Computed values

Within HSE06, cubic As1 Rh1 S1 (P2<sub>1</sub>3) is found to have a cell volume per atom of 16.0 A^3/atom. rhombohedral As1 Bi1 O6 Sc2 (R3m) was studied in MACE-MPA-0 (machine-learned potential), where its cell volume per atom equals 15.3 A^3/atom. Within r²SCAN+D3(BJ)-ATM, Nb<sub>2</sub>GaC MAX phase is found to have a cell volume per atom of 14.3 A^3/atom. trigonal ordered Mg<sub>0.125</sub>Zn<sub>0.875</sub>S (P3m1) was studied in SevenNet-l3i5 (machine-learned potential), where its cell volume per atom equals 20.6 A^3/atom. tetragonal Cd1 Se2 Sn1 (P4/mmm) was studied in PBEsol, where its cell volume per atom equals 24.2 A^3/atom. Within optPBE-vdW, monoclinic Mo1 Nb1 Si6 Ti1 (P2) is found to have a cell volume per atom of 14.4 A^3/atom. tetragonal Al6 Cu2 Pt3 Ru1 (I4mm) was studied in PET-MAD-S 1.6 (machine-learned potential), where its cell volume per atom equals 13.8 A^3/atom. orthorhombic Ga1 Nd2 Ni2 (Immm) was studied in SevenNet-l3i5 (machine-learned potential), where its cell volume per atom equals 20.0 A^3/atom. Within r²SCAN+rVV10, Ti5MoAl2C4 (P-3m1) is found to have a cell volume per atom of 12.6 A^3/atom. Within r2SCAN, cubic C3 Ge1 Si4 (P-43m) (at a pressure of 1.5 GPa) is found to have a cell volume per atom of 12.5 A^3/atom. orthorhombic B2 Ni1 Y1 (Amm2) was studied in vdW-DF3-opt1, where its cell volume per atom equals 13.3 A^3/atom. Within PET-OMAD-S (machine-learned potential), 4H-Ag (P63/mmc) is found to have a cell volume per atom of 16.6 A^3/atom. When Ag (P63/mmc) is measured, the volume is 18.04 Å³/atom (diffraction).